Relaxed structures from a DFT study of Sr on Li's site in LiNbO3 (R3c)

They can include metastable forms and reference structures, such as a clean host or a free molecule. Learned potentials proposed many of the starting structures, and made any amorphous part.

A periodic cell (Li15Nb16O48Sr, charge +1), relaxed in r2SCAN with forces of up to 0.31 eV/Å left:
80
Lattice="-5.1376 -8.8986 0 -10.2753 0 0 -5.1376 -2.9662 -9.2559" pbc="T T T"
Li -12.84 -7.378 -9.217
Li -7.735 -7.423 -9.216
Li -10.245 -2.984 -9.224
Nb -17.862 -10.355 -8.529
Nb -12.913 -10.288 -8.526
Nb -15.452 -6.045 -8.526
Nb -10.272 -5.929 -8.494
O -9.313 -10.597 -7.725
O -14.792 -4.434 -7.723
O -6.719 -2.77 -7.721
O -14.566 -10.537 -7.643
O -17.25 -8.808 -7.64
O -12.152 -8.814 -7.623
O -14.418 -7.35 -7.638
O -9.287 -7.312 -7.642
O -11.966 -6.102 -7.645
O -6.839 -6.121 -7.627
O -9.573 -4.385 -7.641
O -11.831 -2.86 -7.624
Li -10.245 -8.931 -6.969
Li -12.882 -4.455 -6.967
Li -7.688 -4.411 -6.97
Li -15.409 -8.901 -6.865
Nb -5.137 -2.964 -6.274
Nb -12.841 -7.415 -6.206
Nb -7.702 -7.41 -6.209
Nb -10.278 -2.962 -6.209
O -10.923 -10.3 -5.419
O -8.672 -8.806 -5.361
O -13.568 -5.882 -5.358
O -6.163 -4.307 -5.416
O -13.738 -3.183 -5.411
O -8.589 -3.104 -5.353
O -16.098 -10.332 -5.307
O -13.828 -8.777 -5.309
O -16.314 -7.586 -5.301
O -11.155 -7.568 -5.333
O -8.414 -5.869 -5.34
O -11.259 -4.351 -5.341
Li -12.792 -10.367 -4.648
Li -10.273 -5.928 -4.615
Li -5.171 -5.895 -4.64
Li -12.854 -1.527 -4.639
Nb -10.261 -8.875 -3.964
Nb -12.826 -4.467 -3.963
Nb -7.729 -4.447 -3.966
Nb -15.408 -8.895 -3.9
O -11.925 -9.116 -3.113
O -6.694 -5.767 -3.108
O -4.266 -4.605 -3.082
O -12.208 -2.91 -3.108
O -6.984 -2.899 -3.083
O -4.159 -1.393 -3.079
O -9.561 -7.365 -3.043
O -11.873 -5.831 -3.045
O -9.389 -4.598 -3.048
O -6.758 -9.089 -2.915
O -14.761 -7.402 -2.908
O -9.306 -1.312 -2.905
Li -12.813 -7.458 -2.299
Li -7.675 -7.375 -2.304
Li -10.33 -2.963 -2.3
Li -5.135 -2.967 -2.333
Nb -10.272 -5.929 -1.637
Nb -5.126 -5.763 -1.645
Nb -7.569 -1.575 -1.647
Nb -2.72 -1.553 -1.645
O -13.151 -8.817 -0.785
O -6.334 -6.987 -0.785
O -11.34 -1.989 -0.775
O -8.336 -8.872 -0.694
O -11.193 -7.277 -0.691
O -13.798 -6.141 -0.685
O -8.65 -6.048 -0.681
O -10.983 -4.46 -0.691
O -5.873 -4.295 -0.727
O -3.621 -2.936 -0.729
O -8.698 -2.776 -0.689
O -5.926 -1.668 -0.722
Sr -15.405 -8.894 -0.481

A periodic cell (Li15Nb16O48Sr, atomic moments summing to 0.9 μB), relaxed in r2SCAN with forces of up to 0.22 eV/Å left:
80
Lattice="-5.1376 -8.8986 0 -10.2753 0 0 -5.1376 -2.9662 -9.2559" pbc="T T T"
Li -12.82 -7.399 -9.226
Li -7.735 -7.41 -9.229
Li -10.242 -2.995 -9.223
Nb -12.911 -10.317 -8.575
Nb -17.866 -10.347 -8.535
Nb -15.444 -6.034 -8.538
Nb -10.266 -5.972 -8.54
O -9.322 -10.588 -7.737
O -14.783 -4.423 -7.74
O -6.714 -2.788 -7.722
O -14.58 -10.523 -7.637
O -17.239 -8.814 -7.632
O -12.192 -8.838 -7.576
O -14.427 -7.344 -7.638
O -9.277 -7.33 -7.642
O -11.967 -6.088 -7.638
O -6.831 -6.125 -7.626
O -9.601 -4.402 -7.621
O -11.844 -2.854 -7.63
Li -10.263 -8.942 -6.984
Li -12.877 -4.447 -6.976
Li -7.696 -4.42 -6.994
Li -15.399 -8.9 -6.873
Nb -10.243 -2.959 -6.261
Nb -5.149 -2.965 -6.287
Nb -12.81 -7.407 -6.245
Nb -7.705 -7.412 -6.207
O -10.926 -10.302 -5.423
O -8.662 -8.815 -5.354
O -13.58 -5.869 -5.358
O -6.155 -4.316 -5.417
O -13.746 -3.172 -5.431
O -8.572 -3.099 -5.355
O -16.097 -10.328 -5.295
O -16.324 -7.581 -5.293
O -11.131 -7.564 -5.34
O -8.415 -5.867 -5.345
O -11.264 -4.314 -5.322
O -13.82 -8.714 -5.25
Li -12.782 -10.349 -4.665
Li -5.169 -5.892 -4.653
Li -12.852 -1.557 -4.653
Li -10.276 -5.909 -4.636
Nb -10.26 -8.868 -3.968
Nb -12.822 -4.491 -4.012
Nb -7.727 -4.442 -3.966
Nb -15.401 -8.939 -3.94
O -11.924 -9.116 -3.116
O -11.872 -5.844 -3.054
O -6.703 -5.768 -3.111
O -9.39 -4.598 -3.053
O -4.27 -4.585 -3.083
O -12.237 -2.913 -3.098
O -6.974 -2.902 -3.081
O -4.174 -1.391 -3.079
O -9.553 -7.367 -3.04
O -6.765 -9.07 -2.875
O -14.793 -7.421 -2.854
O -9.303 -1.334 -2.905
Li -12.831 -7.473 -2.324
Li -7.662 -7.37 -2.302
Li -10.352 -2.967 -2.326
Li -5.124 -2.975 -2.315
Nb -5.083 -5.788 -1.697
Nb -2.687 -1.538 -1.687
Nb -10.288 -5.931 -1.643
Nb -7.575 -1.578 -1.648
O -13.161 -8.823 -0.786
O -11.321 -1.988 -0.778
O -8.357 -8.87 -0.681
O -11.195 -7.289 -0.697
O -6.347 -6.937 -0.734
O -13.769 -6.133 -0.686
O -8.673 -6.038 -0.684
O -10.994 -4.462 -0.696
O -5.859 -4.298 -0.715
O -3.607 -2.894 -0.698
O -8.684 -2.796 -0.69
O -5.935 -1.661 -0.727
Sr -15.421 -8.87 -0.524

A periodic cell (Li37Nb38O114Sr, charge +1), relaxed in r2SCAN:
190
Lattice="7.7065 10.3818 4.6279 12.8441 -1.4831 -4.6279 -5.1376 11.8649 -4.6279" pbc="T T T"
O 8.329 8.919 -7.718
O 6.127 10.575 -7.718
O 8.661 11.653 -7.718
Li 5.142 8.923 -6.955
Li 10.253 8.89 -6.954
Li 7.725 13.332 -6.955
Nb 7.705 10.381 -6.259
Nb 10.292 5.938 -6.218
Nb 2.565 10.364 -6.218
Nb 10.261 14.843 -6.218
O 12.148 3.147 -5.38
O 6.811 5.769 -5.355
O 9.58 7.482 -5.371
O 6.703 9.029 -5.386
O -0.781 10.153 -5.38
O 4.257 10.21 -5.37
O 9.379 10.19 -5.386
O 7.036 11.927 -5.386
O 12.148 11.914 -5.355
O 4.157 13.463 -5.354
O 9.279 13.454 -5.371
O 11.75 17.846 -5.38
O 9.287 4.578 -5.344
O 11.959 5.8 -5.342
O 4.445 7.462 -5.338
O 1.61 8.99 -5.342
O 11.864 9.018 -5.339
O 1.888 11.915 -5.345
O 6.808 14.666 -5.338
O 11.941 14.654 -5.345
O 9.547 16.357 -5.342
Li 10.277 2.999 -4.615
Li 2.574 7.401 -4.601
Li 7.699 7.432 -4.617
Li 12.853 7.429 -4.601
Li 0.026 11.848 -4.616
Li 5.154 11.863 -4.617
Li 10.263 11.852 -4.617
Li 7.69 16.317 -4.601
Li 12.815 16.301 -4.615
Nb 10.198 0.079 -3.906
Nb 7.719 4.465 -3.916
Nb 12.843 4.467 -3.9
Nb 0.014 8.889 -3.9
Nb 5.137 8.909 -3.917
Nb 10.263 8.894 -3.917
Nb 2.573 13.327 -3.917
Nb 7.714 13.34 -3.918
Nb -2.463 13.373 -3.906
Nb 12.822 13.352 -3.917
Nb 15.38 17.693 -3.906
Nb 10.258 17.788 -3.899
O 6.026 4.3 -3.056
O 13.812 11.969 -3.057
O 3.277 14.877 -3.056
O 8.546 -0.154 -3.038
O 5.821 1.554 -3.048
O 10.956 1.577 -3.02
O 3.549 3.078 -3.025
O 8.693 3.104 -3.03
O 13.833 3.086 -3.048
O 11.171 4.29 -3.023
O 3.258 5.985 -3.048
O 8.396 6.004 -3.037
O 13.533 6.016 -3.046
O 1.011 7.518 -3.047
O 11.259 7.541 -3.041
O 6.138 7.55 -3.046
O -1.677 8.723 -3.047
O 3.468 8.725 -3.041
O 8.591 8.729 -3.039
O 13.736 8.729 -3.048
O 0.698 10.426 -3.022
O 5.831 10.441 -3.038
O 10.941 10.44 -3.046
O 16.11 10.435 -3.025
O -1.544 11.969 -3.02
O 3.569 11.973 -3.037
O 8.694 11.975 -3.039
O 0.908 13.166 -3.03
O 6.037 13.155 -3.046
O 11.151 13.169 -3.037
O 16.292 13.165 -3.048
O -1.84 14.921 -3.038
O 8.389 14.879 -3.041
O 13.514 14.876 -3.03
O 1.002 16.428 -3.049
O 6.122 16.431 -3.048
O 11.248 16.429 -3.022
O 16.409 16.379 -3.038
O 3.457 17.633 -3.026
O 8.572 17.612 -3.046
O 13.705 17.598 -3.02
O 10.96 19.336 -3.047
Li 7.694 1.498 -2.287
Li 10.274 5.947 -2.302
Li 15.357 5.903 -2.306
Li 0.002 5.995 -2.307
Li 5.141 5.958 -2.308
Li 2.581 10.375 -2.301
Li 7.706 10.382 -2.304
Li 12.82 10.373 -2.308
Li 0.018 14.833 -2.287
Li 5.157 14.815 -2.308
Li 10.262 14.824 -2.301
Li 15.404 14.814 -2.287
Li 7.759 19.247 -2.306
Nb 0.01 3.133 -1.669
Nb 17.831 7.342 -1.668
Nb 5.276 20.669 -1.668
Nb 5.184 2.998 -1.619
Nb 10.281 2.965 -1.591
Nb 2.567 7.423 -1.596
Nb 7.706 7.415 -1.597
Nb 12.837 7.41 -1.596
Nb -0.005 11.86 -1.591
Nb 5.137 11.864 -1.597
Nb 10.274 11.865 -1.597
Nb 15.361 11.89 -1.619
Nb 2.572 16.257 -1.619
Nb 7.713 16.311 -1.596
Nb 12.841 16.32 -1.591
O 2.261 0.079 -0.786
O 4.25 7.229 -0.751
O 12.165 8.966 -0.751
O 19.351 10.818 -0.787
O 6.702 14.951 -0.751
O 1.505 20.25 -0.787
O 4.233 1.671 -0.671
O 1.606 2.75 -0.701
O 6.849 2.799 -0.738
O 4.444 4.527 -0.748
O 9.576 4.527 -0.722
O 6.719 6.05 -0.734
O 11.841 6.05 -0.735
O 1.583 6.06 -0.72
O 14.51 7.242 -0.719
O 9.378 7.26 -0.712
O 17.365 8.916 -0.701
O 1.886 8.967 -0.735
O 7.018 8.957 -0.703
O 4.165 10.495 -0.712
O 9.283 10.498 -0.703
O 14.407 10.485 -0.748
O 1.7 11.691 -0.722
O 6.816 11.691 -0.703
O 11.95 11.695 -0.734
O 16.986 11.733 -0.669
O 4.447 13.402 -0.734
O 9.574 13.392 -0.712
O 14.702 13.433 -0.739
O 1.566 14.916 -0.738
O 11.841 14.929 -0.721
O 4.266 16.134 -0.748
O 9.389 16.13 -0.735
O 1.898 17.745 -0.671
O 7.024 17.845 -0.719
O 4.146 19.48 -0.701
Li 2.556 4.455 0.016
Li 7.699 4.451 0.014
Li 5.128 8.864 -0.018
Li 10.31 8.909 -0.019
Li 15.414 8.887 0.016
Li 12.846 13.343 0.013
Li 2.571 13.354 0.014
Li 7.68 13.374 -0.018
Li 5.147 17.805 0.016
Nb 5.115 5.903 0.693
Nb 10.25 5.891 0.694
Nb 2.544 10.423 0.694
Nb 7.705 10.381 0.698
Nb 12.879 10.377 0.693
Nb 10.321 14.831 0.693
Nb 5.121 14.864 0.693
O 5.781 7.475 1.519
O 11.184 10.168 1.519
O 6.151 13.502 1.518
O 3.446 5.754 1.588
O 10.998 7.459 1.557
O 3.529 8.992 1.557
O 13.842 9.008 1.589
O 8.59 14.694 1.557
O 5.827 16.383 1.589
O 8.677 9.072 1.698
O 6.084 10.195 1.697
O 8.354 11.878 1.698
Li 7.651 7.404 2.31
Li 10.313 11.823 2.311
Li 5.155 11.916 2.309
Sr 7.705 10.381 4.136

A periodic cell (Li37Nb38O114Sr, atomic moments summing to 0.9 μB), relaxed in r2SCAN with forces of up to 0.10 eV/Å left:
190
Lattice="7.7065 10.3818 4.6279 12.8441 -1.4831 -4.6279 -5.1376 11.8649 -4.6279" pbc="T T T"
O 8.337 8.924 -7.722
O 6.131 10.557 -7.706
O 8.659 11.654 -7.715
Li 5.142 8.919 -6.955
Li 10.256 8.89 -6.955
Li 7.721 13.327 -6.957
Nb 7.703 10.377 -6.264
Nb 10.288 5.935 -6.221
Nb 2.57 10.379 -6.225
Nb 10.261 14.841 -6.222
O 12.151 3.146 -5.355
O 6.811 5.769 -5.353
O 9.572 7.48 -5.372
O 6.707 9.026 -5.381
O -0.781 10.151 -5.379
O 4.259 10.213 -5.365
O 9.38 10.189 -5.389
O 7.038 11.923 -5.383
O 12.145 11.91 -5.352
O 9.281 13.449 -5.367
O 11.744 17.844 -5.382
O 9.284 4.573 -5.343
O 11.952 5.803 -5.344
O 4.447 7.466 -5.341
O 1.613 8.995 -5.346
O 11.866 9.014 -5.335
O 1.881 11.914 -5.335
O 4.149 13.467 -5.338
O 6.807 14.668 -5.323
O 11.944 14.652 -5.346
O 9.544 16.347 -5.343
Li 10.291 2.981 -4.621
Li 2.576 7.407 -4.603
Li 7.696 7.426 -4.615
Li 12.856 7.414 -4.599
Li 0.024 11.841 -4.611
Li 10.263 11.848 -4.617
Li 5.153 11.866 -4.617
Li 7.694 16.318 -4.597
Li 12.813 16.31 -4.624
Nb 10.213 0.07 -3.908
Nb 12.822 4.428 -3.923
Nb 7.716 4.452 -3.918
Nb 0.02 8.89 -3.904
Nb 5.136 8.909 -3.919
Nb 10.259 8.891 -3.922
Nb 2.574 13.328 -3.916
Nb 7.716 13.336 -3.917
Nb -2.466 13.367 -3.906
Nb 12.825 13.357 -3.919
Nb 15.38 17.703 -3.909
Nb 10.277 17.789 -3.911
O 5.815 1.544 -3.051
O 6.021 4.291 -3.06
O 13.512 6.009 -3.05
O 13.728 8.728 -3.054
O 13.805 11.966 -3.061
O 3.276 14.875 -3.052
O 8.579 17.599 -3.055
O 8.535 -0.155 -3.028
O 10.941 1.567 -2.972
O 3.54 3.074 -3.024
O 8.683 3.101 -3.019
O 13.836 3.077 -3.04
O 11.159 4.288 -3.003
O 3.264 5.996 -3.049
O 8.391 5.993 -3.036
O 1.009 7.516 -3.047
O 6.134 7.545 -3.048
O 11.245 7.539 -3.04
O -1.673 8.722 -3.048
O 3.47 8.731 -3.043
O 8.585 8.727 -3.034
O 0.7 10.425 -3.021
O 5.832 10.44 -3.036
O 10.932 10.438 -3.042
O 16.107 10.429 -3.024
O -1.543 11.963 -3.015
O 3.566 11.971 -3.032
O 8.693 11.969 -3.035
O 0.906 13.164 -3.025
O 6.038 13.15 -3.045
O 11.152 13.178 -3.039
O 16.289 13.161 -3.05
O -1.834 14.907 -3.029
O 8.393 14.87 -3.037
O 13.52 14.878 -3.029
O 1.002 16.416 -3.047
O 6.12 16.425 -3.046
O 11.254 16.424 -3.023
O 16.406 16.381 -3.039
O 3.453 17.63 -3.019
O 13.71 17.602 -3.014
O 10.961 19.33 -3.038
Li 7.693 1.49 -2.289
Li 5.139 5.95 -2.309
Li 10.268 5.939 -2.296
Li 15.351 5.893 -2.315
Li -0.005 5.981 -2.289
Li 2.58 10.372 -2.298
Li 7.705 10.379 -2.301
Li 12.815 10.365 -2.308
Li 0.02 14.828 -2.284
Li 5.157 14.812 -2.304
Li 10.266 14.827 -2.299
Li 15.406 14.815 -2.288
Li 7.768 19.241 -2.31
Nb 0.045 3.1 -1.694
Nb 17.837 7.368 -1.677
Nb 5.269 20.659 -1.669
Nb 5.177 2.988 -1.622
Nb 10.286 2.962 -1.59
Nb 2.571 7.412 -1.599
Nb 7.702 7.408 -1.602
Nb 12.838 7.387 -1.61
Nb -0.006 11.858 -1.591
Nb 5.137 11.86 -1.592
Nb 10.282 11.865 -1.601
Nb 15.356 11.885 -1.618
Nb 2.573 16.26 -1.616
Nb 7.719 16.313 -1.601
Nb 12.841 16.317 -1.59
O 2.257 0.067 -0.777
O 12.166 8.953 -0.757
O 14.402 10.475 -0.753
O 6.704 14.953 -0.751
O 1.506 20.247 -0.78
O 4.237 1.658 -0.667
O 1.63 2.753 -0.689
O 6.841 2.794 -0.735
O 4.437 4.514 -0.749
O 9.565 4.525 -0.711
O 6.709 6.031 -0.74
O 11.835 6.042 -0.731
O 1.593 6.061 -0.71
O 4.252 7.227 -0.748
O 14.505 7.238 -0.718
O 9.371 7.257 -0.707
O 7 8.937 -0.694
O 17.34 8.908 -0.672
O 1.89 8.967 -0.742
O 4.166 10.491 -0.709
O 9.296 10.521 -0.669
O 19.316 10.849 -0.73
O 1.7 11.69 -0.723
O 6.814 11.688 -0.695
O 11.959 11.693 -0.742
O 4.444 13.403 -0.737
O 9.575 13.395 -0.708
O 14.691 13.433 -0.743
O 1.566 14.911 -0.74
O 11.848 14.929 -0.721
O 4.265 16.133 -0.748
O 9.397 16.133 -0.74
O 1.892 17.738 -0.664
O 7.025 17.843 -0.722
O 4.15 19.463 -0.699
O 16.955 11.735 -0.646
Li 7.694 4.445 0.013
Li 2.557 4.452 0.023
Li 5.118 8.854 -0.009
Li 10.316 8.901 -0.017
Li 15.41 8.887 0.026
Li 12.841 13.338 0.015
Li 2.569 13.351 0.015
Li 7.68 13.372 -0.022
Li 5.148 17.801 0.021
Nb 5.123 5.897 0.692
Nb 10.246 5.882 0.691
Nb 7.703 10.349 0.678
Nb 2.538 10.414 0.693
Nb 12.875 10.365 0.684
Nb 10.315 14.831 0.69
Nb 5.123 14.857 0.697
O 5.784 7.457 1.525
O 11.184 10.161 1.521
O 6.147 13.499 1.524
O 3.446 5.74 1.585
O 11.001 7.449 1.558
O 3.518 8.983 1.556
O 13.84 9.001 1.587
O 8.59 14.708 1.554
O 5.823 16.382 1.59
O 8.689 9.054 1.696
O 6.061 10.182 1.732
O 8.307 11.85 1.775
Li 7.647 7.402 2.309
Li 10.299 11.808 2.308
Li 5.16 11.913 2.317
Sr 7.695 10.398 4.104

A periodic cell (Li15Nb16O48Sr, charge +1), relaxed in HSE06 with forces of up to 0.21 eV/Å left:
80
Lattice="-5.1376 -8.8986 0 -10.2753 0 0 -5.1376 -2.9662 -9.2559" pbc="T T T"
Li -10.252 -2.983 -9.252
Li -12.835 -7.382 -9.245
Li -7.732 -7.417 -9.246
Nb -17.876 -10.358 -8.526
Nb -12.907 -10.298 -8.525
Nb -15.446 -6.031 -8.524
Nb -10.273 -5.929 -8.492
O -9.278 -10.635 -7.717
O -14.839 -4.445 -7.716
O -6.704 -2.723 -7.715
O -14.517 -10.573 -7.641
O -17.303 -8.836 -7.637
O -12.21 -8.836 -7.618
O -14.414 -7.29 -7.636
O -9.277 -7.258 -7.636
O -6.792 -6.161 -7.622
O -11.924 -6.138 -7.64
O -9.623 -4.405 -7.635
O -11.82 -2.8 -7.62
Li -10.248 -8.931 -6.992
Li -12.879 -4.452 -6.991
Li -7.686 -4.415 -6.994
Li -15.408 -8.9 -6.898
Nb -5.136 -2.963 -6.266
Nb -12.842 -7.415 -6.201
Nb -7.702 -7.409 -6.202
Nb -10.279 -2.961 -6.204
O -10.87 -10.322 -5.409
O -8.685 -8.748 -5.351
O -6.172 -4.251 -5.407
O -13.784 -3.218 -5.4
O -16.049 -10.35 -5.304
O -13.838 -8.725 -5.305
O -16.355 -7.619 -5.295
O -11.2 -7.606 -5.322
O -13.513 -5.901 -5.349
O -8.36 -5.888 -5.33
O -11.27 -4.294 -5.331
O -8.634 -3.143 -5.342
Li -12.786 -10.368 -4.676
Li -5.172 -5.888 -4.669
Li -12.857 -1.53 -4.668
Li -10.273 -5.927 -4.64
Nb -10.258 -8.876 -3.953
Nb -12.83 -4.469 -3.953
Nb -7.729 -4.442 -3.954
Nb -15.408 -8.895 -3.895
O -11.88 -9.15 -3.106
O -6.687 -5.714 -3.1
O -4.228 -4.65 -3.062
O -12.256 -2.933 -3.1
O -7.041 -2.912 -3.062
O -4.14 -1.339 -3.06
O -9.616 -7.385 -3.031
O -11.862 -5.773 -3.032
O -9.344 -4.638 -3.036
O -6.721 -9.124 -2.922
O -14.809 -7.418 -2.915
O -9.294 -1.262 -2.913
Li -5.134 -2.967 -2.358
Li -12.819 -7.459 -2.327
Li -7.672 -7.381 -2.331
Li -10.324 -2.957 -2.328
Nb -10.272 -5.928 -1.62
Nb -5.134 -5.777 -1.636
Nb -7.576 -1.56 -1.64
Nb -2.704 -1.553 -1.637
O -13.148 -8.83 -0.782
O -6.327 -6.978 -0.782
O -11.353 -1.985 -0.771
O -8.289 -8.902 -0.695
O -11.222 -7.224 -0.686
O -13.848 -6.168 -0.684
O -8.683 -6.098 -0.676
O -10.923 -4.462 -0.687
O -5.814 -4.322 -0.722
O -3.629 -2.871 -0.722
O -8.697 -2.72 -0.69
O -5.979 -1.706 -0.714
Sr -15.407 -8.894 -0.49

A periodic cell (Li15Nb16O48Sr, net moment 1 μB), relaxed in HSE06 with forces of up to 0.16 eV/Å left:
80
Lattice="-5.1376 -8.8986 0 -10.2753 0 0 -5.1376 -2.9662 -9.2559" pbc="T T T"
Li -10.244 -2.996 -9.254
Nb -12.897 -10.324 -8.57
Nb -17.881 -10.351 -8.533
Nb -15.441 -6.02 -8.535
Nb -10.266 -5.971 -8.54
O -9.287 -10.623 -7.729
O -14.83 -4.438 -7.73
O -6.698 -2.739 -7.713
O -14.529 -10.566 -7.634
O -12.252 -8.857 -7.565
O -17.293 -8.841 -7.631
O -14.424 -7.284 -7.637
O -9.268 -7.275 -7.638
O -6.787 -6.163 -7.623
O -11.923 -6.129 -7.634
O -9.652 -4.42 -7.62
O -11.835 -2.797 -7.625
Li -10.268 -8.939 -7.007
Li -12.87 -4.448 -7
Li -7.697 -4.424 -7.018
Li -15.396 -8.903 -6.91
Nb -10.245 -2.956 -6.256
Nb -5.147 -2.964 -6.28
Nb -12.811 -7.411 -6.24
Nb -7.705 -7.411 -6.204
O -10.875 -10.323 -5.414
O -6.165 -4.261 -5.408
O -13.789 -3.205 -5.419
O -16.042 -10.344 -5.293
O -8.676 -8.758 -5.346
O -16.364 -7.612 -5.29
O -11.178 -7.602 -5.326
O -13.517 -5.885 -5.348
O -8.363 -5.888 -5.336
O -11.274 -4.257 -5.313
O -8.619 -3.14 -5.345
O -13.834 -8.66 -5.244
Li -12.78 -10.348 -4.692
Li -10.277 -5.908 -4.661
Li -5.164 -5.888 -4.683
Li -12.85 -1.557 -4.681
Nb -10.256 -8.87 -3.956
Nb -12.822 -4.49 -4
Nb -7.728 -4.439 -3.956
Nb -15.399 -8.936 -3.938
O -11.883 -9.148 -3.111
O -6.697 -5.717 -3.104
O -4.228 -4.635 -3.065
O -12.285 -2.933 -3.089
O -7.031 -2.916 -3.062
O -4.156 -1.337 -3.059
O -9.608 -7.387 -3.029
O -11.86 -5.784 -3.041
O -9.345 -4.636 -3.043
O -6.731 -9.116 -2.877
O -14.851 -7.431 -2.85
O -9.289 -1.28 -2.914
Li -12.84 -7.472 -2.352
Li -10.348 -2.96 -2.355
Li -7.657 -7.379 -2.329
Li -5.122 -2.98 -2.34
Nb -5.089 -5.804 -1.689
Nb -2.673 -1.534 -1.678
Nb -10.287 -5.931 -1.625
Nb -7.582 -1.564 -1.641
O -13.161 -8.837 -0.784
O -11.336 -1.986 -0.773
O -8.304 -8.896 -0.679
O -11.223 -7.236 -0.691
O -6.346 -6.925 -0.72
O -13.82 -6.162 -0.683
O -8.706 -6.088 -0.676
O -10.937 -4.464 -0.693
O -5.795 -4.32 -0.708
O -3.616 -2.831 -0.697
O -8.684 -2.741 -0.691
O -5.986 -1.696 -0.722
Sr -15.426 -8.872 -0.536
Li -7.673 -4.438 -0.003
Li -2.595 -4.436 -0.005

A periodic cell (Li15Nb16O48Sr, net moment 1 μB), relaxed in HSE06 with forces of up to 0.13 eV/Å left:
80
Lattice="-5.1376 -8.8986 0 -10.2753 0 0 -5.1376 -2.9662 -9.2559" pbc="T T T"
Li -12.853 -7.363 -9.246
Li -7.727 -7.41 -9.23
Nb -15.431 -6.061 -8.595
Nb -17.862 -10.364 -8.54
Nb -12.903 -10.292 -8.523
Nb -10.272 -5.926 -8.489
O -9.274 -10.621 -7.716
O -6.721 -2.722 -7.711
O -14.515 -10.565 -7.636
O -17.296 -8.848 -7.626
O -12.194 -8.84 -7.62
O -14.368 -7.291 -7.643
O -9.294 -7.263 -7.642
O -6.833 -6.171 -7.606
O -11.92 -6.12 -7.637
O -14.879 -4.421 -7.622
O -9.614 -4.405 -7.635
O -11.818 -2.81 -7.616
Li -10.243 -8.943 -6.979
Li -12.912 -4.45 -7.006
Li -7.668 -4.428 -6.996
Li -15.396 -8.874 -6.925
Nb -5.103 -3.001 -6.292
Nb -12.862 -7.409 -6.214
Nb -7.668 -7.367 -6.245
Nb -10.282 -2.96 -6.202
O -10.869 -10.317 -5.415
O -8.687 -8.724 -5.351
O -6.181 -4.226 -5.358
O -13.767 -3.205 -5.377
O -16.053 -10.354 -5.298
O -13.837 -8.728 -5.306
O -16.339 -7.612 -5.297
O -11.207 -7.603 -5.336
O -13.517 -5.897 -5.344
O -8.372 -5.883 -5.309
O -11.265 -4.297 -5.326
O -8.64 -3.137 -5.336
Li -12.758 -10.37 -4.695
Li -5.179 -5.871 -4.674
Li -12.868 -1.514 -4.678
Li -10.274 -5.945 -4.641
Nb -10.249 -8.888 -4.012
Nb -12.824 -4.469 -3.95
Nb -7.729 -4.463 -3.967
Nb -15.41 -8.887 -3.895
O -11.879 -9.157 -3.115
O -6.685 -5.724 -3.09
O -4.224 -4.65 -3.058
O -12.246 -2.936 -3.098
O -4.133 -1.346 -3.069
O -9.633 -7.396 -3.039
O -11.866 -5.784 -3.039
O -9.352 -4.632 -3.023
O -7.061 -2.931 -3.03
O -6.727 -9.116 -2.927
O -14.798 -7.417 -2.914
O -9.302 -1.258 -2.917
Li -5.137 -2.969 -2.366
Li -12.804 -7.475 -2.333
Li -7.682 -7.387 -2.338
Li -10.318 -2.952 -2.341
Nb -7.56 -1.543 -1.665
Nb -10.261 -5.934 -1.646
Nb -5.133 -5.783 -1.629
Nb -2.714 -1.548 -1.647
O -13.152 -8.804 -0.781
O -6.31 -7 -0.778
O -11.362 -1.998 -0.786
O -8.297 -8.904 -0.699
O -11.216 -7.232 -0.674
O -13.843 -6.148 -0.681
O -8.672 -6.102 -0.684
O -10.948 -4.498 -0.69
O -5.822 -4.331 -0.717
O -3.637 -2.871 -0.732
O -8.702 -2.665 -0.674
O -5.976 -1.7 -0.714
Sr -15.395 -8.933 -0.449
Li -5.113 -0.009 -0.003

A periodic cell (Li15Nb16O48Sr, charge +1), relaxed in DD-RSH-CAM:
80
Lattice="-5.1376 -8.8986 0 -10.2753 0 0 -5.1376 -2.9662 -9.2559" pbc="T T T"
Li -12.832 -7.384 -9.252
Li -7.732 -7.413 -9.252
Nb -17.877 -10.361 -8.53
Nb -12.904 -10.297 -8.529
Nb -15.448 -6.027 -8.528
Nb -10.273 -5.929 -8.492
O -9.264 -10.651 -7.713
O -14.862 -4.449 -7.711
O -6.697 -2.701 -7.71
O -14.499 -10.588 -7.64
O -17.326 -8.844 -7.636
O -12.234 -8.836 -7.618
O -14.409 -7.266 -7.635
O -9.269 -7.237 -7.634
O -11.91 -6.156 -7.638
O -6.78 -6.182 -7.622
O -9.646 -4.409 -7.633
O -11.808 -2.779 -7.621
Li -10.249 -8.929 -6.995
Li -12.877 -4.451 -6.995
Li -7.687 -4.415 -6.997
Li -15.408 -8.9 -6.911
Nb -5.136 -2.963 -6.265
Nb -12.841 -7.416 -6.202
Nb -7.702 -7.408 -6.202
Nb -10.28 -2.961 -6.204
O -10.851 -10.327 -5.405
O -6.178 -4.232 -5.403
O -13.798 -3.232 -5.396
O -16.027 -10.353 -5.306
O -13.847 -8.704 -5.307
O -8.696 -8.726 -5.346
O -16.369 -7.637 -5.298
O -11.215 -7.624 -5.321
O -13.488 -5.903 -5.344
O -8.337 -5.892 -5.329
O -11.278 -4.272 -5.329
O -8.648 -3.164 -5.338
Li -12.784 -10.366 -4.682
Li -10.273 -5.928 -4.652
Li -5.175 -5.886 -4.676
Li -12.856 -1.532 -4.675
Nb -10.258 -8.876 -3.951
Nb -12.831 -4.469 -3.951
Nb -7.728 -4.443 -3.952
Nb -15.409 -8.895 -3.895
O -11.866 -9.169 -3.102
O -6.678 -5.693 -3.098
O -4.215 -4.668 -3.055
O -12.279 -2.935 -3.097
O -7.064 -2.915 -3.055
O -4.13 -1.318 -3.053
O -9.64 -7.388 -3.03
O -11.852 -5.751 -3.031
O -9.33 -4.658 -3.035
O -6.71 -9.136 -2.927
O -14.826 -7.421 -2.921
O -9.287 -1.246 -2.92
Li -5.135 -2.966 -2.362
Li -12.822 -7.462 -2.33
Li -7.668 -7.382 -2.334
Li -10.324 -2.953 -2.33
Nb -10.272 -5.928 -1.619
Nb -5.136 -5.784 -1.633
Nb -7.582 -1.555 -1.636
Nb -2.696 -1.55 -1.633
O -13.138 -8.832 -0.783
O -6.331 -6.967 -0.782
O -11.359 -1.994 -0.771
O -8.266 -8.906 -0.693
O -11.238 -7.2 -0.688
O -13.863 -6.186 -0.683
O -8.697 -6.124 -0.678
O -10.894 -4.46 -0.689
O -5.787 -4.331 -0.716
O -3.634 -2.845 -0.717
O -8.705 -2.699 -0.689
O -5.999 -1.724 -0.709
Sr -15.408 -8.896 -0.482
Li -5.117 -0.018 -0.002
